{"compound": "LiCuBi2O2S2", "space_group": "P-4m2", "method": "rev-vdW-DF2", "volume [Å³/atom]": 16.2}
{"compound": "CdZn2HgSe3Te", "space_group": "Cc", "method": "Stillinger-Weber (force field)", "volume [Å³/atom]": 26.7}
{"compound": "A15 Mo3Al", "space_group": "Pm-3n", "system": "+1% uniaxial strain along [111]", "method": "PBEsol", "volume [Å³/atom]": 15.0}
{"compound": "ZrAg6Al", "space_group": "P4/mmm", "method": "PBEsol", "volume [Å³/atom]": 17.3}
{"compound": "Sc5PSe4", "space_group": "I4/m", "method": "PBEsol", "volume [Å³/atom]": 19.4}
{"compound": "BiO2", "space_group": "I4_1/amd", "method": "r²SCAN", "volume [Å³/atom]": 17.6, "expt.": "BiO2 (P21/m): volume = 23.80 Å³/atom (298 K, diffraction)"}
{"compound": "CaGa2", "space_group": "R-3m", "method": "WC", "volume [Å³/atom]": 23.9}
{"compound": "simple cubic As", "method": "rVV10", "volume [Å³/atom]": 21.3, "expt.": "As (R-3m): volume = 21.30 Å³/atom (4 K, diffraction)"}